monoclinic calcium lutetium tantalum oxide (Ca₂LuTaO₆) [No. 14]
functional: DFT-r2SCAN
volume per atom: 12.8 Å³ per atom

Na2MnS6 [R-3]
functional: DFT-r2SCAN
volume per atom: 20.0 Å³ per atom

LiHSe [P63/m]
functional: DFT-PBE
volume per atom: 20.9 Å³ per atom

tetragonal GaCrSbO₆ [No. 102]
functional: r2SCAN+U
volume per atom: 10.3 Å³ per atom

rhombohedral mercury vanadium oxide (Hg₃V₂O₈) [No. 166]
functional: DFT-r2SCAN
volume per atom: 14.2 Å³ per atom

monoclinic NaCu(SO₄)F [No. 15]
functional: DFT-r2SCAN
volume per atom: 11.7 Å³ per atom

orthorhombic intermetallic CeCoAl₂ [No. 63]
functional: DFT-r2SCAN
volume per atom: 18.7 Å³ per atom

tetragonal ThOSe (thorium oxide selenide) [No. 129]
functional: DFT-PBE
volume per atom: 19.3 Å³ per atom
measured: volume = 19.10 Å³/atom (diffraction)

orthorhombic gadolinium aluminum germanide (Gd₂Al₃Ge₄) [No. 64]
functional: DFT-r2SCAN
volume per atom: 19.4 Å³ per atom

monoclinic radium lutetium protactinium oxide (Ra₂LuPaO₆) [No. 12]
functional: DFT-r2SCAN
volume per atom: 16.9 Å³ per atom

RbMg(CO3)F [P-62m]
functional: DFT-r2SCAN
volume per atom: 13.2 Å³ per atom
measured: volume = 13.21 Å³/atom (293 K, diffraction)

tetragonal sodium calcium tantalum oxide (NaCa₂Ta₃O₁₀) [No. 119]
functional: r2SCAN+rVV10
volume per atom: 13.8 Å³ per atom

ZnBeS2 [Cm]
functional: DFT-r2SCAN
volume per atom: 16.8 Å³ per atom

BaZrF6 [R-3]
functional: DFT-PBE
volume per atom: 16.0 Å³ per atom
measured: BaZrF6 (Cmme): volume = 15.02 Å³/atom (293 K, diffraction)

orthorhombic NiS₂ (nickel disulphide) [No. 58]
functional: HSE06+D3
volume per atom: 15.4 Å³ per atom
measured: NiS2 (Pa-3): volume = 15.33 Å³/atom (diffraction)

triclinic intermetallic Mg₃Cu₄Be₅ [No. 1]
functional: DFT-r2SCAN
volume per atom: 11.7 Å³ per atom

hexagonal intermetallic Sr₂NiIr₃ [No. 194]
functional: DFT-r2SCAN
volume per atom: 18.7 Å³ per atom

triclinic ZnP₂O₆ (zinc metaphosphate) [No. 1]
functional: DFT-r2SCAN
volume per atom: 15.7 Å³ per atom
measured: ZnP2O6 (C2/c): volume = 11.31 Å³/atom (diffraction)

orthorhombic KSnI₃ (potassium tin triiodide) [No. 62]
functional: DFT-r2SCAN
volume per atom: 41.7 Å³ per atom

rhombohedral calcium manganese technetium oxide (Ca₅Mn₃Tc₈O₂₄) [No. 146]
functional: DFT-r2SCAN
volume per atom: 11.4 Å³ per atom

rhombohedral zinc beryllium nitride (ZnBe₅N₄) [No. 160]
functional: DFT-r2SCAN
volume per atom: 7.5 Å³ per atom

orthorhombic K₂O₂ (dipotassium peroxide) [No. 71]
functional: r2SCAN+rVV10
volume per atom: 18.5 Å³ per atom
measured: K2O2 (Cmce): volume = 19.10 Å³/atom (diffraction)

tetragonal AgThNSe [No. 129]
functional: HSEsol
volume per atom: 19.2 Å³ per atom

Li2GeO3 [Cmc21]
functional: DFT-PBEsol
volume per atom: 10.6 Å³ per atom
measured: volume = 10.66 Å³/atom (diffraction)

orthorhombic potassium bismuth oxide (KBiO₂) [No. 43]
functional: r2SCAN+rVV10
volume per atom: 18.2 Å³ per atom
measured: KBiO2 (C2/c): volume = 18.92 Å³/atom (diffraction)

orthorhombic MnPO₄ (manganese(III) orthophosphate) [No. 20]
functional: r2SCAN+rVV10
volume per atom: 12.6 Å³ per atom

rhombohedral InSCl [No. 160]
functional: r2SCAN+rVV10
volume per atom: 24.6 Å³ per atom

orthorhombic MgTe₂O₅ [No. 62]
functional: HSEsol
volume per atom: 13.5 Å³ per atom
measured: MgTe2O5 (Pbcn): volume = 14.44 Å³/atom (295 K, diffraction)

trigonal cerium aluminum silicide (CeAl₂Si₂) [No. 164]
functional: DFT-r2SCAN
volume per atom: 21.2 Å³ per atom

tetragonal NaAuF₄ (sodium tetrafluoroaurate(III)) [No. 140]
functional: DFT-r2SCAN
volume per atom: 13.7 Å³ per atom
measured: volume = 13.90 Å³/atom (diffraction)

Rh2O3(II)-type iron sesquioxide
functional: r2SCAN+U
volume per atom: 9.9 Å³ per atom
measured: Fe2O3 (R-3c): volume = 10.06 Å³/atom (diffraction)

monoclinic nickel titanium oxide (Ni₇Ti₂O₁₁) [No. 12]
functional: r2SCAN+U
volume per atom: 10.2 Å³ per atom